DFT results

With r2SCAN+rVV10, we obtain for triclinic TlPdF6 (P-1) an atomic volume of 13.6 Å^3/atom.
With r2SCAN+rVV10, we obtain for V3WAl2C2 (P3m1) an atomic volume of 12.1 Å^3/atom.
Calculations on monoclinic Na2PtS3 (C2/m) with r2SCAN+rVV10 yield an atomic volume of 18.9 Å^3/atom.
Calculations on sulvanite Cu3NbS4 with r²SCAN yield an atomic volume of 20.6 Å^3/atom. Measurements on it find a volume of 20.80 Å³/atom (294 K, diffraction).
Calculations on tetragonal ScHf2Sb (I-4) with r²SCAN yield an atomic volume of 22.7 Å^3/atom.
Calculations on CdAlSbSe (R3m) with r2SCAN+rVV10 yield an atomic volume of 28.6 Å^3/atom.
With r2SCANh, we obtain for Mn5PdS8 (C2/m) an atomic volume of 19.1 Å^3/atom.
Calculations on trigonal Mg2Ga2SeS4 (P-3m1) with vdW-DF3-opt2 yield an atomic volume of 20.8 Å^3/atom.